Computed values

Pd2OCl2 (palladium(II) oxide chloride) (space group I41/amd) by HSE06 => average volume per atom 20.2 Å³/atom
CN (space group Pnnm) by r²SCAN => average volume per atom 6.2 Å³/atom
Cu2GaAlO4 (space group P-3m1) by r²SCAN => average volume per atom 10.4 Å³/atom
Hf2Pd2Au (space group I4/mmm) by r²SCAN => average volume per atom 17.9 Å³/atom
Y6TeO12 (space group R-3) by r²SCAN => average volume per atom 13.6 Å³/atom
InAlN2 (space group Pmc21) by r²SCAN => average volume per atom 12.8 Å³/atom
Heusler Pd2MnGe by r²SCAN => average volume per atom 14.8 Å³/atom
CuAlTe2 (space group I-42d) by r²SCAN => average volume per atom 27.4 Å³/atom
Lu4As2O9 (space group P1) by r2SCANh => average volume per atom 15.9 Å³/atom
Hf2TiO6 (space group Pbcn) by r2SCAN+rVV10 => average volume per atom 11.3 Å³/atom
Sc2GeS (space group R-3m) by HSE06 => average volume per atom 19.4 Å³/atom
Li2Ni2C (space group P4/mmm) by r²SCAN => average volume per atom 11.0 Å³/atom
rhombohedral bismuth(III) telluride by r2SCAN+D4 => average volume per atom 35.4 Å³/atom; vs experiment: volume 33.87 Å³/atom (diffraction)
BaHo2NiO5 (space group Immm) by r2SCAN+U => average volume per atom 13.5 Å³/atom; vs experiment: volume 13.48 Å³/atom (diffraction)
Pd3S4 (space group R-3m) by optB86b-vdW => average volume per atom 17.3 Å³/atom
RuZn5 (space group P-62m) by r²SCAN => average volume per atom 13.7 Å³/atom
LiTiO2 (space group I41/amd) by r²SCAN => average volume per atom 8.6 Å³/atom
TiVSnC (space group P-3m1) by r²SCAN => average volume per atom 14.2 Å³/atom
Si2BP (space group P-4m2) by HSE06 => average volume per atom 15.2 Å³/atom
TmRuPO (space group P4/nmm) by HSE06 => average volume per atom 15.0 Å³/atom
Au12HgSn6 (space group R-3) by r2SCAN+rVV10 => average volume per atom 21.7 Å³/atom
LaInO (space group Cmcm) by HSE06 => average volume per atom 23.9 Å³/atom
Rb3Au4 (space group Cmcm) by PBEsol => average volume per atom 30.3 Å³/atom
MnCoB3 (space group Cmcm) by r²SCAN => average volume per atom 7.7 Å³/atom
LiLa(CN2)2 (space group P21/m) by r2SCAN+rVV10 => average volume per atom 12.6 Å³/atom
GaS (gallium monosulfide) (space group R3m) by r2SCAN+D4 => average volume per atom 21.6 Å³/atom; vs experiment: GaS (P63/mmc): volume 21.57 Å³/atom (diffraction)
LiPdAl2 (space group Fm-3m) by r²SCAN => average volume per atom 13.9 Å³/atom; vs experiment: volume 13.81 Å³/atom (diffraction)
LiNb2O5 (space group P-1), spin-restricted by r²SCAN => average volume per atom 11.3 Å³/atom
LaCoAl4 (space group Pmma) by r²SCAN => average volume per atom 18.1 Å³/atom; vs experiment: volume 18.40 Å³/atom (diffraction)
Sc2Zn16Ge (space group R3m) by r²SCAN => average volume per atom 15.2 Å³/atom
PrCo12B6 (space group R-3m) by r²SCAN => average volume per atom 9.9 Å³/atom
MnRhAl2 (space group I4/mmm) by r²SCAN => average volume per atom 13.7 Å³/atom